Ta3V3FeIr in R3 was studied in GGA-PBEsol, where its theoretical band-gap energy equals 0.00 eV. Within HSE, Ti4FePd3 in P4/mmm (remark: doubtful: it includes the strain energy of another functional's geometry) is found to have a formation enthalpy of -0.41 eV/atom. Zr substituting for Cu in BaCu2O2 in I41/amd (1 in 12) was studied in GGA-PBEsol (remark: doubtful), where its total magnetic moment per cell equals 0.407 μB and its highest spin magnetic moment among all atomic sites equals 0.126 μB. AgCu6(010) in Immm (7.0 Å thick film) was studied in r²SCAN, where its theoretical band-gap energy equals 0.00 eV. Within rev-vdW-DF2, a 2D slab of ordered W0.5Mo0.5S1.5Te0.5 in Cm (1-layer slab) (remark: doubtful) is found to have an ionization potential of 6.14 eV. Within MN15, Ga3Al2N2P3 in Cm is found to have a theoretical largest spacing between adjacent energy levels near the Fermi level of 2.288 eV and a theoretical HOMO-LUMO gap of 2.288 eV. Mo3GeSi5 in Imm2 was studied in r²SCAN-L (remark: doubtful: it includes the strain energy of another functional's geometry), where its formation enthalpy equals -0.28 eV/atom. Within r²SCAN+D3(BJ), 2H-VS2 in P6_3/mmc is found to have a lattice parameter along the a axis of 3.167 Å and a unit cell dimension c of 12.03 Å. Neutral interstitial carbon in NaBa3Ru2O9 in P-3m1 (30-atom simulation cell) was studied in HSE, where its density of electronic states g(E) within roughly 0.4 eV on either side of the Fermi level equals 0.234 states/eV per atom. Within DFT-LDA, ZrPt5Zn4(110) in P4/mmm (4.1 Å thick film) (remark: doubtful) is found to have a density of electronic states g(E) within roughly 0.2 eV on either side of the Fermi level of 0.479 states/eV per atom. A zinc atom occupying a germanium lattice site (5-fold site) in Ru2Ge3 in P-4c2 (substituted fraction x = 1/24) was studied in mBEEF (remark: doubtful: it includes the strain energy of another functional's geometry), where its substitution energy equals 1.54 eV. Within r²SCAN, chalcopyrite ZnGeN2 is found to have a theoretical band-gap energy of 2.02 eV. In the lab, ZnGeN2 (orthorhombic, Pna21) shows a band gap of 3.3 eV. Within WC, YNpSb2(110) in P4/mmm (6.1 Å thick film) is found to have a theoretical band-gap energy of 0.00 eV. Within r²SCAN, an antimony atom occupying a germanium lattice site in Ti4Co7Ge6 in Im-3m (Sb doping level: 16.7%) is found to have a lattice parameter along the a axis of 7.676 Å, an average distance from the impurity site to the 5 nearest atoms of 2.501 Å and a lattice volume change on a per-atom basis of 3.394 %. MoRu2Si in P4/mmm was studied in r²SCAN, where its formation enthalpy equals -0.38 eV/atom. Within r²SCAN, a neutral nickel vacancy in La2Ni2Sn in P4/mbm (30 atoms per supercell, pure elements as reference) is found to have a formation energy of 0.16 eV. Os substituting for Fe in MnFePt4Ga2 in P4/mmm (1 in 4) was studied in PBEsol+DMFT, where its maximum PM-phase persistent d-shell moment equals 3.887 μB and its highest instantaneous on-site magnetic moment of the d electrons equals 3.991 μB. GdPt2Si2 in P4/nmm was studied in GGA-PBEsol, where its lattice parameter along the a axis equals 4.171 Å and its unit cell dimension c equals 9.792 Å. Measurements on GdPt2Si2 (P4/nmm) find a = 4.183, c = 9.813 Å (diffraction). Within HSE, a germanium atom occupying an oxygen lattice site (site 3 of 9) in Ba2Ru7O18 in P-1 (substituted fraction x = 1/18) (remark: doubtful: it includes the strain energy of another functional's geometry) is found to have a substitution energy of 1.61 eV. Within r²SCAN, Zr substituting for Hf in HfPdSn in P63mc (1 in 12) is found to have a density of electronic states g(E) within roughly 0.4 eV on either side of the Fermi level of 0.224 states/eV per atom. Au2Cu13 in P-1 was studied in SOGGA, where its density of electronic states g(E) within roughly 0.4 eV on either side of the Fermi level equals 0.300 states/eV per atom. A sheet of VMn3Te8 was studied in HSE, where its density of electronic states g(E) within roughly 0.4 eV on either side of the Fermi level equals 0.228 states/eV per atom, its spin polarization P close to the Fermi level equals 45.69 % and its highest spin magnetic moment among all atomic sites equals 3.949 μB. Within r²SCAN, In2GaPSb2 in P3m1 is found to have a lattice parameter along the a axis of 4.383 Å and a unit cell dimension c of 10.77 Å. Mo substituting for Ge in Fe13Ge3 in Pm-3m (1 in 6) was studied in r²SCAN (remark: doubtful), where its lattice parameter along the a axis equals 5.776 Å, its average distance from the impurity site to the 8 nearest atoms equals 2.517 Å and its lattice volume change on a per-atom basis equals 0.530 %. Within r²SCAN+D3(BJ), LaLu2AlO6(110) in Pmn2_1 (9.3 Å thick film) is found to have an ionization potential of 4.27 eV. Within DSH, a neutral native oxygen interstitial in CaMg3O4 in Pmmm (32-atom simulation cell) is found to have a theoretical largest spacing between adjacent energy levels near the Fermi level of 7.832 eV and a theoretical HOMO-LUMO gap of 7.832 eV. Within GGA-PBEsol, a (11-20) film of TaCo2NiSi5 (about 8 Å thick (on the ordered crystal's own axes), with Ir for the outermost Co) is found to have a work function Φ of 4.76 eV. A germanium atom occupying an indium lattice site (9-fold site) in Y3PtIn5 in P31m (substituted fraction x = 1/15) was studied in HSE12s, where its density of electronic states g(E) within roughly 0.4 eV on either side of the Fermi level equals 0.274 states/eV per atom. Within BEEF-vdW, Ca3MgTi4O12 in Pm (remark: doubtful: the cell and its end members may not have kept one structure) is found to have an energy of mixing ΔE_mix (reference states: CaTiO3 and MgTiO3, both in space group Pnma) of 9.436 meV atom⁻¹. Within r²SCAN, PtIn4(101) in P4/nbm (4.3 Å thick film) (remark: doubtful) is found to have a density of electronic states g(E) within roughly 0.2 eV on either side of the Fermi level of 0.460 states/eV per atom. Within HSE, RbAgHgTe2(100) in C2/m (13.7 Å thick film) is found to have an ionization potential of 4.36 eV. Within HISS, Nb3W9S16Cl2Te6 in P3 (dopants on nearby sites) is found to have a density of electronic states g(E) within roughly 0.4 eV on either side of the Fermi level of 0.218 states/eV per atom.